compound & symmetry & case & method & remark & result & observed \\
\hline
Ga$_3$P$_2$As & #8 & Imm2 order & PBE & - & atomic volume 22.1 Å³ per atom & - \\
Li$_2$PbSn & #123 & - & SCAN & - & atomic volume 20.9 Å³ per atom & - \\
TaSbSe5 & I4mm & - & PBEsol & - & atomic volume 44.7 Å³ per atom & - \\
NbReS2Se2 & P-6m2 & -3% biaxial strain in the (0001) plane & optB88-vdW & - & atomic volume 19.6 Å³ per atom & - \\
KNbO$_3$ & #221 & - & rev-vdW-DF2 & - & effective mass of electrons 0.38 m_e & - \\
HfTiSe$_4$ & - & 2D sheet, +4% uniaxial strain along a shortest lattice vector, other dimensions held & PBE & - & E(ε) − E(0) 10.41 meV atom⁻¹; σ$_{2D}$ (uniaxial, tensile positive) 2.287 N/m & - \\
Hf3Zr2S5Te5 & P3m1 & +1.5% biaxial strain in the (0001) plane & r2SCAN+D3(BJ) & - & atomic volume 27.0 Å³ per atom & - \\
WCu$_9$Al$_2$ & #164 & at 2.5 GPa & PBEsol & - & a-axis lattice constant 4.079 angstrom; lattice constant c 10.00 angstrom; ρ 9.326 g/cm³; mean nearest-neighbor separation 2.458 angstrom; average W-site bond length (8 nearest neighbors) 2.533 angstrom & - \\
GeSi$_5$N$_8$ & #82 & +3% biaxial strain in the (001) plane, other dimensions held & PBE & - & effective mass of electrons 0.49 m_e & - \\
Rb2KInF6 & Fm-3m & +3.6% biaxial strain in the (001) plane, other dimensions held & r²SCAN & - & mean nearest-neighbor separation 2.372 angstrom; shortest In–neighbor distance in the first coordination shell 2.072 angstrom; maximum distance from In to its first-shell neighbors 2.105 angstrom & - \\
cubic SrZrO3 & Pm-3m & - & GW (G₀W₀@PBE) & - & calculated VBM–CBM gap 4.97 eV & - \\
PtSSe & - & sheet & GLLB-SC & - & direction-averaged hole mass m$_h$ (harmonic mean) 1.201 m_e & - \\
Zn$_4$SSe$_2$Te & #156 & - & PBE & doubtful: the gap is so narrow that the bands may be inverted & direction-averaged hole mass m$_h$ (harmonic mean) 0.248 m_e & - \\
EuSrO$_2$ & #10 & +2.4% uniaxial strain along [001] & PBE & - & magnetization M 1.75 Bohr magnetons per atom & - \\
Fe$_{14}$CoNi & #65 & +2% biaxial strain in the (001) plane & PBEsol & - & a-axis lattice constant 5.704 angstrom; cell parameter along the b axis 8.082 angstrom; lattice constant c 7.795 angstrom; ρ 8.312 g/cm³; mean nearest-neighbor separation 2.410 angstrom; shortest Co–neighbor distance in the first coordination shell 2.399 angstrom & - \\
cubic SrTiO3 & Pm-3m & at 6 GPa & PBE0 & - & calculated minimum vertical band gap 4.417 eV & SrTiO3 (cubic perovskite, Pm-3m) at ambient pressure: smallest direct gap 3.75 eV (Γ-Γ) \\
V2O5 & - & sheet & LDA & - & calculated minimum vertical band gap 2.220 eV & - \\
Mg$_{14}$CuFeO$_{16}$ & #123 & - & LDA & - & density of states N(E) averaged over approximately E$_F$ ± 0.4 eV 0.207 states/eV per atom; largest local spin magnetic moment μ$_{spin}$ 3.480 μB & - \\
Mg$_2$Zn$_2$SeTe$_3$ & #160 & - & PET-OMAD-S (machine-learned potential) & - & softest optical mode frequency at q = 0 (negative if unstable) 29.23 cm⁻¹ & - \\
Ti$_2$NbVO$_8$ & #35 & - & r²SCAN & - & density of states N(E) averaged over approximately E$_F$ ± 0.4 eV 0.317 states/eV per atom; spin polarization near the Fermi level 85.96 %; largest local spin magnetic moment μ$_{spin}$ 1.584 μB & - \\
MgCu$_4$O$_5$ & #82 & - & MACE-MPA-0 (machine-learned potential) & - & B$_0$ 104 GPa & - \\
CuScSbCl & #160 & - & LDA & - & calculated VBM–CBM gap 0.00 eV & - \\
TaMnB4 & P63mc & spins alternating (0001) planes & PBE & - & calculated VBM–CBM gap 0.00 eV & - \\
Co & #225 & - & optB86b-vdW & - & elastic tensor component C$_{12}$ 185.9 GPa; elastic tensor component C$_{44}$ 154.3 GPa; largest local spin magnetic moment μ$_{spin}$ 1.629 μB; polycrystalline Poisson's ratio ν (Hill average) 0.296; longitudinal wave velocity of the polycrystalline aggregate 6.344 km s⁻¹; polycrystalline transverse sound velocity 3.416 km s⁻¹ & C12 160 GPa (298 K), C44 92 GPa (298 K), Poisson's ratio 0.337 (β (fcc), 298 K); Co (P63/mmc): transverse speed of sound 3.049 km/s (298 K); Co (cubic close-packed (fcc), nanocrystalline, Fm-3m): ordered moment 1.8 μB (film, 21.6 nm, for Co, 300 K, SQUID magnetometry); Co (hcp, P63/mmc): longitudinal speed of sound 5798 m/s (polycrystal) \\
Mn$_6$SnGe & #123 & +1.5% uniaxial strain along [100] & PBE & not the ground state & magnetization M 1.61 Bohr magnetons per atom & - \\
Na3As-type Na$_3$P & - & - & PET-OMat-S (machine-learned potential) & without LO-TO splitting & highest Γ-point phonon frequency 226 cm⁻¹ & - \\
BaSrAs & #139 & - & SevenNet-l3i5 (machine-learned potential) & - & E$_{form}$ -0.83 eV per atom & - \\
TaSnS$_3$Se & - & 2D sheet, +1% biaxial strain in its plane & PET-MAD-S 1.6 (machine-learned potential) & - & E(ε) − E(0) 1.760 meV atom⁻¹; avg. in-plane σ$_{2D}$ (tension > 0) 0.711 N/m & - \\
La3Ir8Ag & R3m & +1.5% biaxial strain in the (0001) plane & PET-MAD-S 1.6 (machine-learned potential) & - & atomic volume 19.0 Å³ per atom & - \\
SnNb2S6 & P-3m1 & - & rev-vdW-DF2 & without LO-TO splitting & highest Γ-point phonon frequency 376 cm⁻¹ & - \\
GaNbC$_2$ & #186 & - & PBEsol & - & atomic volume 13.3 Å³ per atom & - \\
2H-GaCuO2 & P63/mmc & - & PBEsol & - & atomic volume 10.9 Å³ per atom & GaCuO2 (R-3m): volume 11.32 Å³/atom (diffraction) \\